Computed values

compound & symmetry & system & method & remark & result & expt. \\
\hline
α-titanium (10-10) surface & P63/mmc & 10.2 Å film & PBE & - & surface energy γ 2.1 J/m² & Ti (P63/mmc): mean surface energy = 1.7 J/m² \\
Mo4S5Te3 & P3m1 & v_Te⁰ (site 1 of 3), 36-atom cell & r2SCAN+D3(BJ) & - & mean outward NN displacement Δr around the defect -0.037 Å; largest host-atom relaxation distance 0.044 Å & - \\
AlBPN & I212121 & - & LDA & - & mixing energy relative to AlBN2 and AlBP2 in the P-4m2 structure 197.6 meV/atom & - \\
Sr2CaF6 & P-3m1 & - & LDA & - & effective mass of electrons 0.52 mₑ & - \\
ytterbium telluride (YbTe) & Fm-3m & (001) surface, 9.3 Å film & HSE03 & 4f levels left out & calculated band-gap energy 2.2 eV & bulk YbTe (Fm-3m): band gap = 1.8 eV (from the 4f states to the 5d bands, at an unstated temperature) \\
HfSSe & P3m1 & free-standing 2D crystal, 1 layer & PBE & - & electron affinity 5.0 eV & - \\
CaPd2As2 & I4/mmm & (100) surface, 6.4 Å film & r2SCAN & - & DOS near EF (about ±0.2 eV) 0.374 states/eV per atom & - \\
TaW2MoN4 (11-20) surface & P3m1 & 7.2 Å film & r2SCAN & - & WF 4.4 eV & - \\